DFT results

trigonal Zr$_2$HfGeC$_4$ (No. 156), keeping the HfZr$_2$SiC$_4$ lattice; r²SCAN; average nearest-neighbor distance: 2.093 Å; average nearest-neighbor distance at the 4-coordinate Ge site: 2.064 Å
trigonal MoCl$_6$ (No. 162), pressure: 1.5 GPa; rVV10; volume: 23.0 Å^3/atom
alpha-Cr$_2$Zr; PET-OMAD-S (machine-learned potential) (remark: without LO-TO splitting); highest phonon wavenumber at q = 0 (without LO–TO splitting): 323 cm⁻¹
10H-silicon carbide (No. 156), ε$_{biax}$ = -0.5% in the (10$\bar{1}$0) plane; DD-r²SCANH; calculated E$_g$^dir: 4.475 eV [experiment: unstrained SiC (3C, F-43m): smallest direct gap 6.0 eV (298 K)]
rhombohedral SnCr$_2$MgO$_6$ (No. 146); HSE; enthalpy of formation: -2.22 eV per atom
marcasite cobalt disulfide; DFT-LDA; DOS within ~0.2 eV of E$_F$: 0.876 states/eV per atom; maximum atom-resolved spin moment: 0.002 μ_B [experiment: CoS2 (Pa-3): ordered moment 0.85 μB (for Co, neutron diffraction)]
rhombohedral Li$_4$NCl (No. 166), ε$_{biax}$ = +0.5% in the (0001) plane; GGA-PBEsol; volume: 12.4 Å^3/atom
CsTlSe (P4/nmm); PET-OMAD-S (machine-learned potential); min. optical phonon freq. at Γ (imag. as negative): -28.77 cm⁻¹
TiSiC2 (R3m); SCAN+rVV10; volume: 11.6 Å^3/atom
tetragonal MgCaSe$_2$ (No. 123); r²SCAN; calculated VBM–CBM gap: 1.92 eV
rhombohedral SnIn$_2$Au$_3$ (No. 155); PET-OMat-S (machine-learned potential); min. optical phonon freq. at Γ (imag. as negative): 28.28 cm⁻¹
tetragonal Pb$_2$NiRhCa (No. 119); GGA-PBEsol; volume: 21.8 Å^3/atom
orthorhombic CaRbCsClI$_3$ (No. 44); MS2 (remark: doubtful: it includes the strain energy of another functional's geometry); enthalpy of formation: -1.94 eV per atom
triclinic BaBSe$_3$ (No. 1); HSE; calculated VBM–CBM gap: 2.09 eV
trigonal Cu$_3$Mg$_3$S$_4$Te$_2$ (No. 156), pressure: 4 GPa; GGA-PBEsol (remark: without LO-TO splitting); highest phonon wavenumber at q = 0 (without LO–TO splitting): 435 cm⁻¹
rhombohedral GaSc$_2$YN$_4$ (No. 160); HSE; calculated E$_g$^dir: 2.568 eV
hexagonal Be$_3$MgSe$_4$ (No. 186); r²SCAN; volume: 19.4 Å^3/atom
tetragonal Mg$_2$Cd$_3$SeTe$_4$ (No. 119); HSE; calculated E$_g$^dir: 1.910 eV
orthorhombic GaCuSTe (No. 24); GGA-PBEsol; elastic-constant Debye temperature T$_D$: 276.5 K
BSi2P (I-42d); HSE; directionally averaged hole effective mass (harmonic mean): 0.293 m_e
L12 Rh$_3$V, uniaxially strained by -1.5% along [111]; r²SCAN; min. optical phonon freq. at Γ (imag. as negative): 124.7 cm⁻¹
rhombohedral AlB$_4$N$_5$ (No. 160), pressure: 15 GPa; r²SCAN-L; volume: 6.5 Å^3/atom
HfAu4Si (Cmmm), on the lattice of HfAu4Ga; GGA-PBEsol; DOS within ~0.2 eV of E$_F$: 0.240 states/eV per atom; isotropically averaged Drude plasma energy: 4.433 eV; ρ × λ (directional average): 19.20 10⁻¹⁶ Ω m²
Ba2ZnSi (Amm2); SevenNet-0 (machine-learned potential); VRH shear modulus G: 10.25 GPa; VRH Young's modulus: 26.95 GPa; Voigt-Reuss-Hill Poisson ratio ν$_{VRH}$: 0.315; aggregate compressional wave velocity V$_P$: 2.927 km s⁻¹; polycrystalline transverse sound velocity: 1.522 km s⁻¹; elastic-constant Debye temperature T$_D$: 155.7 K
triclinic Pb$_2$HgMgAs$_3$P (No. 1); PET-OMAD-S+D3(BJ) (machine-learned potential); enthalpy of formation: 0.14 eV per atom
tetragonal TiGeO$_4$ (No. 119), ε$_{biax}$ = +1.2% in the (001) plane; r²SCAN; calculated E$_g$^dir: 3.066 eV
hexagonal CdSrOTe (No. 186), keeping the SrZnOTe lattice; GGA-PBEsol; min. optical phonon freq. at Γ (imag. as negative): 45.46 cm⁻¹; average high-frequency dielectric constant: 6.481; polarization-averaged long-wavelength refractive index: 2.546
rhombohedral Sr$_2$BaLi$_3$P$_3$ (No. 155); GGA-PBEsol; enthalpy of formation: -0.92 eV per atom
tetragonal Zn$_3$Cd$_2$Te$_5$ (No. 119); r²SCAN+D3(BJ); directionally averaged hole effective mass (harmonic mean): 0.230 m_e
orthorhombic SiGe$_3$S$_4$Se$_4$ (No. 44); r²SCAN+D3(BJ); density: 3.724 g cm⁻³; average nearest-neighbor distance: 2.238 Å; unit-cell parameter a: 7.176 Å; unit-cell edge length b: 8.356 Å; unit-cell parameter c: 10.27 Å; mean separation ⟨d⟩ between silicon and its 4 closest neighbors: 2.216 Å
cubic In$_2$BaO$_4$ (No. 227); r²SCAN; unit-cell parameter a: 9.654 Å; density: 6.362 g cm⁻³; average nearest-neighbor distance: 2.257 Å; shortest O–neighbor distance in the first coordination shell: 2.224 Å; distance from oxygen to the furthest atom in its first coordination sphere: 2.453 Å
SrScAgS3 (Cmcm), on the lattice of SrScAgSe3; evGW@r²SCAN; calculated VBM–CBM gap: 3.61 eV